First-principles data

* orthorhombic K2PdSe10 (Pbam): PBEsol atomic volume 28 A^3/atom
* RbAg2SbS4 (P3221): MS2 atomic volume 27 A^3/atom [measured: volume 26.49 Å³/atom (diffraction)]
* orthorhombic GdSi (gadolinium monosilicide) (Pnma): optB88-vdW atomic volume 22 A^3/atom [measured: volume 22.12 Å³/atom (diffraction)]
* HoN (Fm-3m): rev-vdW-DF2 atomic volume 14 A^3/atom [measured: volume 14.44 Å³/atom (diffraction)]
* auricupride (Cu3Au): r²SCAN+D3 atomic volume 13 A^3/atom [measured: volume 13.08 Å³/atom (diffraction)]
* GaP (gallium monophosphide): PBEsol, at 300 K with vibrations, on the crystal relaxed again in that atomic volume 20 A^3/atom [measured: volume 20.24 Å³/atom (diffraction)]
* zinc-blende ZnS (F-43m): LAK atomic volume 20 A^3/atom [measured: volume 19.78 Å³/atom (diffraction)]
* monoclinic SbTeI (antimony telluride iodide) (C2/m): SCAN atomic volume 37 A^3/atom [measured: volume 34.63 Å³/atom (diffraction)]